vdW-DF-cx run on SrSnS3 (space group Pm-3m, #221), at 12 GPa finished: V/N = 22 A^3/atom
PET-OMat-S (machine-learned potential) run on VCo6Ge (space group P4/mmm, #123), -1% biaxial strain in the (001) plane finished: V/N = 11 A^3/atom
DFT-r2SCAN run on Cr4Al11 (space group P-1, #2), at 12 GPa (remark: doubtful: the cells may differ in a second way, such as a distortion that only some of them made, so their differences needn't come from the stated change) finished: V/N = 13 A^3/atom
DFT-PBEsol run on Ga3PO7 (space group R3m, #160) finished: V/N = 11 A^3/atom [experiment: volume 10.98 Å³/atom (293 K, diffraction)]
PBEsol+D3(BJ) run on CO2 (space group Pnma), at 3 GPa finished: V/N = 12 A^3/atom [experiment: CO2 (Pa-3) at ambient pressure: volume 14.82 Å³/atom (150 K, diffraction)]
PET-OMat-S (machine-learned potential) run on bismuth disulfide (BiS2) (space group C2/m, #12), at 1 GPa finished: V/N = 24 A^3/atom
AM05 run on Sc3Pd2In4 (space group P-6) finished: V/N = 20 A^3/atom
PET-OMat-S (machine-learned potential) run on YPt2Si (space group P63/mmc, #194) finished: V/N = 18 A^3/atom
DFT-HSE06 run on UAsTe (space group P4/nmm, #129), +1.5% biaxial strain in the (001) plane finished: V/N = 26 A^3/atom [experiment: unstrained UAsTe (P4/nmm): volume 25.36 Å³/atom (diffraction)]
MACE-MPA-0 (machine-learned potential) run on tungsten (W) (space group Fd-3m, #227) finished: V/N = 17 A^3/atom [experiment: W (Im-3m): volume 15.85 Å³/atom (298 K, diffraction)]
SevenNet-l3i5+D3(BJ) (machine-learned potential) run on In4TeSe2S (space group P3m1) finished: V/N = 31 A^3/atom
PET-MAD-S 1.6 (machine-learned potential) run on Ga3Al2As5 (space group I-4m2, #119), -1.5% uniaxial strain along [100] finished: V/N = 23 A^3/atom
MS0 run on Ti6C (space group P-31m) finished: V/N = 16 A^3/atom
DFT-r2SCAN run on Sc2InTe (space group P63/mmc, #194) finished: V/N = 26 A^3/atom
r2SCAN+D3(BJ)-ATM run on C6H14N4O4Se2 (space group P-1, #2) finished: V/N = 11 A^3/atom
rev-vdW-DF2 run on SbSe2 (space group P63/mmc, #194) finished: V/N = 26 A^3/atom
MACE-MPA-0 (machine-learned potential) run on tin(II) sulfide (SnS) (space group P63mc, #186) (remark: doubtful) finished: V/N = 31 A^3/atom [experiment: SnS (Pnma): volume 24.19 Å³/atom (diffraction)]
DFT-PBEsol run on Pb4SnS2Se3 (space group R-3m, #166), +1% biaxial strain in the (0001) plane finished: V/N = 27 A^3/atom
DFT-PBEsol run on NiPt2Al4 (space group C2/m, #12) finished: V/N = 15 A^3/atom
TPSS run on K2NiF4-type calcium orthogermanate (space group I4/mmm, #139) finished: V/N = 12 A^3/atom [experiment: Ca2GeO4 (Pnma): volume 14.46 Å³/atom (295 K, diffraction)]
MACE-MPA-0 (machine-learned potential) run on Sc5Pt4Hg (space group P4/mmm, #123) finished: V/N = 19 A^3/atom
DFT-HSE06 run on UReB3 (space group P63/mmc, #194) finished: V/N = 11 A^3/atom [experiment: volume 11.40 Å³/atom (diffraction)]
OFR2 run on Zr3Ni (space group Pm-3n, #223) finished: V/N = 19 A^3/atom
rVV10 run on krypton (Kr) (space group Fm-3m, #225), at 8 GPa finished: V/N = 28 A^3/atom